First-principles data

crystal, space group, system, theory, result, observed
CdGeTe2, P3m1, -, r²SCAN+rVV10, cell volume per atom 30.8 A^3/atom, -
HgCd3Se8, R-3, "temperature: 600, bands: hse06, carriers: electrons, doping: 19", "AMSET without the carriers' screening of phonons (r²SCAN's bands fitted to HSE06's, with spin-orbit coupling)", "S (AMSET, ne = 10¹⁹ cm⁻³, T = 600 K) -426 uV/K; (S²σ)_max (n-type, T = 600 K, AMSET) 12.0 μW/(cm K²); (S²σ)_max along the best-performing axis (n-type, T = 600 K, AMSET) 12.9 μW/(cm K²); best-to-worst-axis S²σ ratio at 600 K from AMSET, at the electron concentration that maximizes the best-axis S²σ 1.3; peak dimensionless figure of merit for electron carriers at 600 K with an assumed phonon thermal conductivity κph 0.52", -
Ca2AgNi2V2O8(AsO4), P21/c, temperature: 300, Boltzmann equation in r²SCAN+U, mode-averaged phonon linewidth normalized by frequency at room temperature in r2SCAN with a Hubbard U correction 4.1 %; fraction of the lattice thermal conductivity from wave-like tunneling at room temperature in r2SCAN with a Hubbard U correction 56 %, -
Pt2ZrO4(001), I41/a, -, r2SCAN, E_vac − EF 6.02 eV, -
Hf2ZrTiN4, R-3m, -, r2SCAN, theoretical bandgap 0.00 eV, -
Bi2OS2, P4/nmm, -, HSE06, theoretical smallest direct gap 1.31 eV, "optical gap = 0.99 eV (from a Tauc plot that assumes a direct transition, at an unstated temperature, by diffuse reflectance, on a powder)"
Cu3AlGeS5(001), P21, -, r2SCAN, E_vac − E_VBM 5.21 eV, -
MgAl8O12(NO3)2, P-3, -, r²SCAN+rVV10, bulk modulus 83 GPa, -
SrB3C3 clathrate, -, -, r2SCAN, net magnetic moment μ 0.00 μB/atom, -
LaMg2NbN4, Pnma, -, r2SCAN, G 42 GPa; Young's modulus E 112 GPa, -
TaNbN2, P-6, -, r2SCAN, ωp (E ∥ a) 2.91 eV; plasma frequency for light polarized along b 2.91 eV; plasma frequency for light polarized along c 3.10 eV, -
MgTe9, C2, -, r2SCAN, theoretical bandgap 0.80 eV, -
DyBi2O4I, P4/mmm, -, r2SCAN, cell volume per atom 18.5 A^3/atom, volume = 18.23 Å³/atom (diffraction)
Al, -, -, r2SCAN, bulk modulus 93 GPa, bulk modulus = 75 GPa (adiabatic)
VW2Si6, I4/mmm, "gap: HSE06, wavelength: 340, period: 100, width: 30, height: 150", "r²SCAN, with independent particles", refractive index n of the film at 340 nm 4.51; 340 nm k value of the film 2.30, -
CaFeCoB6, Imm2, -, r2SCAN, largest atomic magnetic moment 1.64 μ_B; spontaneous magnetization 0.00 T; magnitude of the spin polarisation of the Fermi-level density of states 0.00 %; FM stabilisation energy against the most favourable competing order -22 meV per magnetic atom, -